Ca1 O4 Ru1 [I4₁/a], +1% biaxial strain parallel to (001), zero out-of-plane strain; PBEsol; net moment: 0.00 μB/atom
As3 Cd2 Ge2 P1 [C2]; PET-MAD-S 1.6 (machine-learned potential); shear modulus (Hill average): 30.04 GPa; Young's modulus (Hill average): 77.88 GPa; highest zone-centre vibration of the computed cell: 346.0 cm⁻¹; energy of mixing from CdGeP2 and CdGeAs2 in the I-42d structure: 1.907 meV/atom; Poisson's ratio (Hill average): 0.296; longitudinal speed of sound in a polycrystal: 4.425 km/s
tetragonal double perovskite Sr₂CdWO₆, 6 GPa; DD-PBE0; calculated band gap: 5.19 eV
B2 Rh3 Sc1 [P6/mmm], constrained to the YRh₃B₂ lattice; PBEsol (remark: doubtful); lowest optical phonon at the zone centre (negative if imaginary): 25.12 cm⁻¹
ZrPd3 [Pm-3m]; r2SCAN-L; volume: 16.3 Å³/atom; vs expt.: ZrPd3 (P63/mmc): volume 15.74 Å³/atom (diffraction)
Cu1 Ir1 Nb1 Ru1 [Pmmm]; LDA; energy of formation: -0.23 eV/atom
gallium orthoniobate (GaNbO₄) [Cmcm]; r²SCAN; static permittivity: 10.0
BaCdO2 [P3121]; SCAN+rVV10; calculated band gap: 2.01 eV
Au2 Cd1 Sr1 [R-3m]; LDA; calculated band gap: 0.00 eV
Mg4 Se3 Te1 [Pm-3m], +2% biaxial strain parallel to (111), zero out-of-plane strain; PBEsol+D3(BJ)-ATM; calculated band gap: 1.08 eV
Ga3 Hf1 Rh6 Zr2 [Immm], 7.5 GPa; SevenNet-0 (machine-learned potential) (remark: without LO-TO splitting); top optical phonon: 203 cm-1
Lu1 Nb1 Si1 [P4/nmm]; PET-OMat-S (machine-learned potential); shear modulus (Hill average): 28.36 GPa; Young's modulus (Hill average): 78.21 GPa; elastic constant C11: 123.8 GPa; elastic constant C12: 122.7 GPa; elastic constant C13: 72.86 GPa; elastic constant C33: 185.7 GPa
Cr1 Ta7 [Cmmm]; HSE06; volume: 17.4 Å³/atom
Ba1 Co2 Si2 [I4/mmm]; SG4; calculated band gap: 0.00 eV
Sc2 Zn1 Zr1 [P4mm]; MACE-MPA-0 (machine-learned potential); volume: 21.6 Å³/atom
Cd1 Mg2 Te6 Zn3 [P3m1]; r2SCAN+D4; volume: 30.9 Å³/atom
TiNbGaC [P-3m1]; r²SCAN; energy of formation: -0.77 eV/atom
Ag1 Hf1 Zr1 [P4/nmm]; r²SCAN; volume: 20.8 Å³/atom
SrSnHgO2Cl2 [Cm]; LDA (remark: doubtful: it includes the strain energy of another functional's geometry); energy of formation: -1.78 eV/atom
Cu2VTe3S [Cm]; optB88-vdW (remark: doubtful: it includes the strain energy of another functional's geometry); energy of formation: -0.27 eV/atom
manganese aluminium boride MAB phase [Cmmm], uniaxial strain ∥ [100]: +1%; PBEsol; density of states within about 0.2 eV of the Fermi level: 0.538 states/eV per atom; spin polarisation near the Fermi level: 20.62 %; largest spin moment on one atom: 0.355 μB; energy relative to the unstrained cell: 1.005 meV/atom; uniaxial stress, positive in tension: 3.725 GPa; vs expt.: unstrained Mn2AlB2 (Cmmm): ordered moment 0.71 μB (for Mn, at 1.6 K, by neutron diffraction)
Al2 La1 Si2 [P-3m1]; r²SCAN; volume: 21.8 Å³/atom
Be1 S2 Zn1 [R3m], biaxially strained by -0.8% in the (0001) plane; MACE-MPA-0 (machine-learned potential); volume: 17.1 Å³/atom
As1 O1 S2 Sb1 [Cmc2₁]; r2SCAN+D3(BJ); energy of formation: -0.52 eV/atom